Simulation summary

Formula & Space group & System & Functional & Remark & Result & observed \\
\hline
CuAu-I AlGaAs₂ & - & - & PET-OMAD-S (machine-learned potential) & - & volume 22.8 Å³ per atom & - \\
VZrTi₂N₄ & P4/mmm & - & r2SCAN meta-GGA & - & formation energy -1.68 eV per atom & - \\
HfSiC₂ & P4̄m2 & - & PET-OMAD-S (machine-learned potential) & without LO-TO splitting & highest zone-center phonon 765 cm⁻¹ & - \\
YLuV₂O₈ & I4̄m2 & - & DFT (PBEsol) & - & electron effective mass 1.10 electron masses & - \\
Heusler YAg₂In & - & - & DFT-LDA & - & density of states within about 0.2 eV of the Fermi level 0.331 states/eV per atom; mean Fermi velocity 7.411 10⁵ m/s & - \\
ZrSiC2 & R3m & - & GW (G0W0 from PBEsol) & - & theoretical smallest direct gap 1.423 eV & - \\
SrSe & Fm3̄m & lattice parameters set to CaSe values & DFT-LDA & - & electron effective mass 0.29 electron masses & - \\
YTaSe₄ & P2/c & - & DFT (PBEsol) & - & elastic Debye temperature 197.1 K & - \\
vacancy-ordered double perovskite Rb₂ZrCl₆ & - & lattice parameters set to Rb₂TiCl₆ values & DFT (PBE) & doubtful & hole mass (harmonic mean over directions) 1.489 m_e & - \\
fluorite-type NiSi₂ & - & at 6 GPa & r2SCAN meta-GGA & without LO-TO splitting & highest zone-center phonon 356 cm⁻¹ & - \\
SrAl₄ & I4/mmm & - & r2SCAN meta-GGA & - & density of states within about 0.2 eV of the Fermi level 0.230 states/eV per atom & - \\
zinc-blende ZnS & - & -1.6% [111] uniaxial strain & PET-OMAD-S (machine-learned potential) & - & mean lattice thermal conductivity at 300 K 44.33 W/(m K); lattice thermal conductivity across the c axis at 300 K 45.56 W/(m K); lattice thermal conductivity along the c axis at 300 K 41.86 W/(m K); mean lattice thermal conductivity at 300 K with a single isotope of each element 51.85 W/(m K) & unstrained ZnS (F-43m): thermal conductivity 27 W/(m K) (m-ZnS grade); unstrained ZnS (zincblende, F-43m): thermal conductivity 26.4 W/(m K) (273 K, mineral), thermal conductivity 26.4 W/(m K) (273 K) \\
YAg & Pm3̄m & - & r2SCAN meta-GGA & - & volume 23.8 Å³ per atom & volume 23.52 Å³/atom (diffraction) \\
Cd₂STe & R3m & - & Stillinger-Weber (force field) & - & volume 29.1 Å³ per atom & - \\
ScAlN₂ & R3̄m & - & DFT (PBEsol) & - & lowest optical phonon at the zone centre (negative if imaginary) 217.2 cm⁻¹; mean electronic relative permittivity 8.046; long-wavelength refractive index (mean over directions) 2.837; birefringence (extraordinary less ordinary index) -0.026 & - \\
NbMoSiC & P6̄m2 & - & DFT (PBEsol) & - & elastic constant C33 314.9 GPa; elastic constant C44 194.7 GPa; Poisson's ratio (Hill average) 0.296; longitudinal speed of sound in a polycrystal 7.242 km/s; transverse speed of sound in a polycrystal 3.899 km/s; elastic Debye temperature 549.8 K & - \\
hcp Cd & P63/mmc & - & PBE+SOC & - & density of states within about 0.2 eV of the Fermi level 0.286 states/eV per atom; mean Fermi velocity 11.90 10⁵ m/s & - \\
TiMoN₂ & P6̄m2 & - & PET-OMAD-S (machine-learned potential) & - & shear modulus (Hill average) 194.0 GPa; Young's modulus (Hill average) 478.1 GPa; elastic constant C11 548.0 GPa; elastic constant C12 160.5 GPa; elastic constant C13 156.0 GPa; elastic constant C33 641.6 GPa & - \\
AlB₂N₂P & I4̄m2 & - & SevenNet-0 (machine-learned potential) & doubtful: it relaxed to a cell whose proportions differ from the given one's by over 8%; without LO-TO splitting & highest zone-center phonon 803 cm⁻¹ & - \\
Na₄Cl₃F & Pm3̄m & - & DFT (PBEsol) & - & bulk modulus 28 GPa & - \\
Ti2PtAl & P4/mmm & - & r2SCAN meta-GGA & - & formation energy -0.65 eV per atom & - \\
calcite-type InBO₃ & R3̄c & - & GLLB-SC & - & hole mass (harmonic mean over directions) 1.658 m_e & - \\
zinc-blende GaSb & F-43m & - & PET-MAD-S 1.6 (machine-learned potential) & - & volume 28.9 Å³ per atom & - \\
GaAl₂InN₄ & I4̄2m & - & DFT (PBEsol) & - & volume 11.8 Å³ per atom & - \\
NiB & Cmcm & - & revPBE & - & density of states within about 0.2 eV of the Fermi level 0.288 states/eV per atom; mean Fermi velocity 4.710 10⁵ m/s & - \\
ZnGeN2 & R-3m & +0.5% biaxial strain in the (0001) plane & DFT (PBEsol) & - & shear modulus (Hill average) 97.82 GPa; Young's modulus (Hill average) 253.8 GPa; elastic constant C11 428.0 GPa; elastic constant C12 121.6 GPa; elastic constant C13 91.85 GPa & - \\
zinc-blende GaAs & - & under biaxial strain of -3% in the (111) plane & WC & - & electron effective mass 0.04 electron masses & unstrained GaAs (F-43m): electron mass 0.067 m_e (bulk) \\
zinc-blende CdTe & F4̄3m & - & TASK & - & theoretical band gap 2.00 eV & band gap 1.5 eV (zinc blende) \\
B1 TaC & - & at 15 GPa & DFT (PBEsol) & without LO-TO splitting & highest zone-center phonon 606 cm⁻¹ & - \\
rutile SnO₂ & - & at 8 GPa & DFT (PBEsol) & - & lowest optical phonon at the zone centre (negative if imaginary) 58.85 cm⁻¹; mean lattice thermal conductivity at 300 K 35.97 W/(m K); lattice thermal conductivity across the c axis at 300 K 31.00 W/(m K); lattice thermal conductivity along the c axis at 300 K 45.93 W/(m K); mean lattice thermal conductivity at 300 K with a single isotope of each element 37.72 W/(m K) & SnO2 (P42/mnm) at ambient pressure: thermal conductivity 0.302 W/(cm K), or 30.2 W/(m K) (ceramic, 310.5 K, 98 wt% SnO2, bulk density 6.56 g/cm3); SnO2 (rutile, P42/mnm) at ambient pressure: thermal conductivity 55 W/(m K) (in the basal plane); SnO2 (tetragonal, P42/mnm) at ambient pressure: thermal conductivity 51.4 W/(m K) (single crystal, along c, 298 K, laser flash) \\
fcc Al & - & under biaxial strain of -0.5% in the (110) plane & PET-OMAD-S (machine-learned potential) & - & volume 16.1 Å³ per atom & unstrained Al (Fm-3m): volume 16.41 Å³/atom (diffraction) \\
Pt₂Cu₃ & P3̄m1 & - & DFT-LDA & - & formation energy 0.17 eV per atom & - \\